First-principles data

- SnMg$_{2}$SiO$_{6}$ (R3): DFT-r2SCAN (remark: without LO-TO splitting) highest zone-center phonon frequency 714 cm-1
- cubic ZrO2 (Fm-3m), at 4 GPa: DFT-PBEsol (remark: without LO-TO splitting) highest zone-center phonon frequency 579 cm-1; vs lab value: ZrO2 (monoclinic, P21/c) at ambient pressure: highest zone-centre phonon 757 cm⁻¹ (highest Raman-active mode, Raman spectroscopy)
- SiGe$_{2}$ (Pnnm): DFT-PBE (remark: without LO-TO splitting) highest zone-center phonon frequency 302 cm-1
- K2NiF4-type SnSr$_{2}$O$_{4}$ (I4/mmm), (100)-plane biaxial strain: +2.4%: rigid-ion Morse (force field) (remark: without LO-TO splitting) highest zone-center phonon frequency 782 cm-1
- PbSe (Cmcm), +2.4% uniaxial strain along [100], other dimensions held: DFT (LDA) (remark: without LO-TO splitting) highest zone-center phonon frequency 146 cm-1
- PdCoPAs (Pmm2): MACE-MPA-0 (machine-learned potential) (remark: doubtful: it relaxed to a cell whose proportions differ from the given one's by over 8%; without LO-TO splitting) highest zone-center phonon frequency 285 cm-1
- TaPbSe2 (P-6m2): DFT-PBEsol (remark: without LO-TO splitting) highest zone-center phonon frequency 280 cm-1
- ZnMg$_{2}$O$_{3}$ (Pmmm), at a pressure of 3 GPa: DFT-PBEsol (remark: without LO-TO splitting) highest zone-center phonon frequency 617 cm-1
- CrZrN$_{2}$ (P$\bar{6}$m2): MACE-MPA-0 (machine-learned potential) (remark: without LO-TO splitting) highest zone-center phonon frequency 506 cm-1
- KRbS$_{3}$ (Cmc2$_{1}$), uniaxially strained by +1.5% along [001]: DFT-PBEsol (remark: without LO-TO splitting) highest zone-center phonon frequency 457 cm-1
- AlAgLi$_{2}$ (Fm$\bar{3}$m): DFT (LDA) (remark: without LO-TO splitting) highest zone-center phonon frequency 423 cm-1
- 3C-SiC (F-43m), +1.5% biaxial strain in the (001) plane, other dimensions held: EDIP (force field) (remark: without LO-TO splitting) highest zone-center phonon frequency 1095 cm-1; vs lab value: unstrained SiC (3C (zinc blende), F-43m): highest zone-centre phonon 797.5 cm⁻¹ (292 K, FTIR reflectance)
- tetragonal rutile SnO$_{2}$: SevenNet-l3i5+D3(BJ) (machine-learned potential) (remark: without LO-TO splitting) highest zone-center phonon frequency 744 cm-1; vs lab value: highest zone-centre phonon 781 cm⁻¹ (Raman)
- SnPdCu$_{2}$ (F$\bar{4}$3m): PET-OMat-S (machine-learned potential) (remark: without LO-TO splitting) highest zone-center phonon frequency 174 cm-1
- ordered HfS$_{1.5}$Se$_{0.5}$ (P3m1): MACE-MPA-0+D3(BJ) (machine-learned potential) (remark: without LO-TO splitting) highest zone-center phonon frequency 327 cm-1
- BiNiSc (F$\bar{4}$3m), constrained to the ScNiSb lattice: MACE-MPA-0 (machine-learned potential) (remark: without LO-TO splitting) highest zone-center phonon frequency 249 cm-1
- W$_{6}$LiSe$_{8}$ (R$\bar{3}$): PET-OMAD-S (machine-learned potential) (remark: without LO-TO splitting) highest zone-center phonon frequency 394 cm-1
- ordered Sn$_{3.5}$Ge$_{1.5}$C (P3m1): MACE-MPA-0 (machine-learned potential) (remark: without LO-TO splitting) highest zone-center phonon frequency 896 cm-1
- fluorite-type CoSi$_{2}$, (001)-plane biaxial strain: -1%: SevenNet-l3i5 (machine-learned potential) (remark: without LO-TO splitting) highest zone-center phonon frequency 311 cm-1
- HfTi$_{2}$BaO$_{6}$ (I$\bar{4}$2m): SevenNet-0 (machine-learned potential) (remark: without LO-TO splitting) highest zone-center phonon frequency 572 cm-1
- GeSi$_{11}$ (Pmm2), uniaxially strained by +3% along [010]: MACE-MPA-0 (machine-learned potential) (remark: without LO-TO splitting) highest zone-center phonon frequency 415 cm-1
- LaCuTi2O6 (P4/mmm): DFT-PBE (remark: without LO-TO splitting) highest zone-center phonon frequency 746 cm-1
- ordered AlAs$_{0.5}$Sb$_{0.5}$ (P$\bar{4}$m2), constrained to the Ga$_{2}$AsSb lattice: PET-OMat-S (machine-learned potential) (remark: without LO-TO splitting) highest zone-center phonon frequency 347 cm-1
- ordered Na$_{0.5}$Li$_{0.5}$C (Imm2), (010)-plane biaxial strain: +2%: PBE+D4 (remark: doubtful; without LO-TO splitting) highest zone-center phonon frequency 1864 cm-1